First-principles data

- FeTiO3 in #2: r2SCAN+U cell volume per atom 10.6 Å3/atom; vs measured: FeTiO3 (R-3): volume 10.53 Å³/atom (diffraction)
- TiAl2Si in #51: r²SCAN B_0 112 GPa
- CuTcO4 in #152, (01-11) surface: r2SCAN+U+rVV10 surface formation energy 0.31 J/m²
- Sr4SnN4 in #2: r²SCAN mass density 5.01 g/cm3, energy above the convex hull of competing phases 30 meV/atom, cohesive energy per atom 3.98 eV per atom
- GaTeI in #156, pair: I Te: a learned potential lowest two-atom swap energy from a machine-learned potential (MLIP-relaxed cells, no DFT relaxation) 1.96 eV, MLIP energy of the most stable alternative ordering relative to the crystal (smallest cells, or any cell if clearly below the crystal, relaxed with the MLIP but not DFT) 311 meV/atom
- Ta3Fe5Be2 in #127: r²SCAN magnetic moment per atom 0.08 μ_B/atom
- NiV2O6 in C2/m: r2SCAN+U+rVV10 formation energy per atom -2.08 eV per atom
- Ra2PdHO2 in #71: r2SCAN+rVV10 elastic shear modulus 38 GPa, Young's modulus E 99 GPa
- Mn3N in #182: r²SCAN magnetic moment per atom 0.00 μ_B/atom
- KNbSe2 in #194: r2SCAN+rVV10 cell volume per atom 22.6 Å3/atom; vs measured: volume 22.34 Å³/atom (diffraction)
- Sc2Ir3Ga in Cmmm: r²SCAN formation energy per atom -0.93 eV per atom
- Ba29MoO32 in #65: HSE calculated E_gap 3.05 eV
- NaSbN2 in #122: r2SCAN+rVV10 formation energy per atom 0.02 eV per atom
- CuInSnS4 thiospinel in #74: HSE calculated smallest valence-to-conduction band separation at the same k-point 1.50 eV, calculated E_g (with SOC) 1.32 eV; vs measured: CuInSnS4 (I-4): band gap 1.4 eV (nanostructure, UV-vis absorption); CuInSnS4 (alloy, Fd-3m): band gap 1.52 eV (UV-vis-NIR spectroscopy)
- sillimanite (Al2SiO5): HSE calculated smallest valence-to-conduction band separation at the same k-point 7.23 eV, mass density 3.24 g/cm3, energy above the convex hull of competing phases 9 meV/atom; vs measured: band gap 9.1 eV (single crystal, XPS valence edge plus core-level electron energy loss onset), density 3.23 g/cm³ (sillimanite, specific gravity)
- KTlBa5Nb8O26 in P4/mmm: r²SCAN cell volume per atom 15.6 Å3/atom
- LiMgTeBr in #29: HSE calculated E_gap 3.74 eV
- ScCo3B2 in #191: GGA-PBEsol mass density 6.79 g/cm3, energy above the convex hull of competing phases -44 meV/atom, total density of states (TDOS) at E_F 0.46 per eV per atom
- CuPdO3 in Cmmm: r2SCANh max. atomic moment 0.73 μB, magnetic polarization J 0.00 T, E(lowest non-FM order) − E(FM) -14 meV per magnetic atom
- LiLa2CuO2Se2 in P4/nmm: r²SCAN elastic shear modulus 35 GPa, Young's modulus E 91 GPa
- TaSbO4F2 in P-1: HSE calculated E_gap 5.15 eV
- NiGaAl in #216, (111) surface, no spin: r²SCAN surface formation energy 1.40 J/m²
- La2BeAl2O7 in #113: r²SCAN formation energy per atom -3.42 eV per atom
- Mg9(CN2)7(OH)2F2 in #164: DD-RSH-CAM calculated electronic band gap from the dielectric-dependent range-separated hybrid DD-RSH-CAM 3.16 eV